DFT results

r2SCAN+D3(BJ) run on I6 Mg2 V1 (space group P3̄1m) (remark: doubtful) finished: directional harmonic mean hole mass ⟨1/m_h*⟩⁻¹ = 2.271 m_0
LAK run on wurtzite indium monoarsenide, under uniaxial strain of -1.6% in the [0001] direction finished: cell volume per atom = 29.7 Å3/atom; vs experiment: unstrained InAs (F-43m): volume = 27.79 Å³/atom (diffraction)